According to DFT (PBEsol), a (02-1)-oriented surface of Ni7PdSi8 (nickel palladium silicide) [P-1, no. 2] (spin-restricted) has a γ_surf of 1.95 J/m2.
At the r2SCAN+rVV10 level, the Sc-Zr-Bi compound ScZr2Bi [I-4, no. 82] (remark: the magnetic order is undecided) shows a largest local moment of 0.19 μB, a magnetic polarization J of 0.06 T, a magnitude of the spin polarisation of the Fermi-level density of states of 23 % and an energy by which FM order is favored over the best competing order of 2 meV per magnetic atom.
At the DFT (r2SCAN) level, a (110)-oriented surface of Zr-Pt compound Zr7Pt10 [Cmce, no. 64] shows a vacuum work function of 4.13 eV.
At the DFT (r2SCAN) level, the Hf-Pt-Pb compound HfPt12Pb3 [P4/mmm, no. 123] shows a volume per atom of 16.9 A^3/atom.
According to DFT (r2SCAN), tetragonal inverse spinel SnMg2O4 has a formation energy per atom of -2.51 eV/atom.
At the DFT (r2SCAN) level, a (01-12)-oriented surface of γ-V2Pb3O8 (remark: perhaps lowered by a distortion) shows a γ_surf of 0.34 J/m2.
According to r2SCAN+rVV10, Cd32AsTe31 [P-43m, no. 215] (spin-restricted) has a formation energy per atom of -0.49 eV/atom.
According to r2SCAN+rVV10, the Mg-Pd-In compound Mg3Pd4In2 [P-3m1, no. 164] has a ρ of 8.01 g cm⁻³, an E_compound − E_competing phases of 22 meV/atom, a cohesive energy of 3.79 eV/atom and a N(EF) of 0.35 per eV per atom.
According to DFT (r2SCAN), the (110) surface of HfWO4 [Cmmm] has a γ_surf of 1.50 J/m2.
At the DFT (r2SCAN) level, Sc3IrAl3Si2 (scandium iridium aluminum silicide) [P-62m, no. 189] shows a bulk elastic modulus of 120 GPa.
According to r2SCAN+U+rVV10, Ni7O8 (nickel oxide) [Fm-3m, no. 225] has a net magnetic moment μ of 0.00 μ_B/atom.
At the hybrid DFT (HSE06) level, Ga2Cu2SeS3 [C2, no. 5] shows a calculated min. direct gap of 1.93 eV and a calculated Eg (with SOC) of 1.93 eV. Experiment gives CuGaS1.5Se0.5 (alloy, I-42d) an optical gap of 2.14 eV (absorption) and a band gap of 2.29 eV (experimental value quoted from Samanta).